Computed values

Formula, Symmetry, System, expt., Theory, Remark, Theoretical bandgap [eV]
Ta7Ni6, #166, -, -, HISS, -, 0.0
(10-10) CrNi5 surface, #189, film thickness 11.0 Å, -, HISS, -, 0.0
SnInSbTe4, #160, "2D form, 1 ML", -, HSE, -, 0.6
Ti2InN, R-3m, -, "Ti2InN (Cr2AlC type, P63/mmc): band gap = 0 eV (a metal, no gap)", r2SCAN+SOC, -, 0.0
(110) ZrNi5Al4 surface, #123, film thickness 4.1 Å, -, HISS, -, 0.0
(11-20) Ca4N2BrI surface, #166, film thickness 7.4 Å, -, HISS+SOC, -, 2.3
RbCrSe2, #164, -, -, mBEEF, -, 1.3
In7GaSe8, #160, "2D form, 1 ML", -, HSE06+D3, -, 2.3
Ta8Sn, I4/mmm, "(100) surface, 14.7 Å film", -, HSE, -, 0.0
gamma-InSe, #160, "2D form, 3L", "InSe (rhombohedral gamma, R3m): band gap = 1.34 eV (few layers, 12 nm, photoluminescence)", GW (G0W0 from r2SCAN), -, 1.9
YZn2Ge2, #63, -, -, HISS, -, 0.0
Si5CGe4, #82, -, -, GGA-PBEsol, -, 0.5
(110) TiPtCuAl surface, #216, film thickness 6.5 Å, -, mTASK, -, 0.0
(001) ullmannite-type IrSbSe surface, #198, film thickness 12.4 Å, -, HSE, -, 0.9
YbPdZn, -, "(001) film, about 8 Å thick, with Ce for the outermost Yb", -, LDA+SOC, 4f levels left out, 0.0
(110) Ni3Fe surface, #123, film thickness 7.0 Å, -, optB86b-vdW, -, 0.0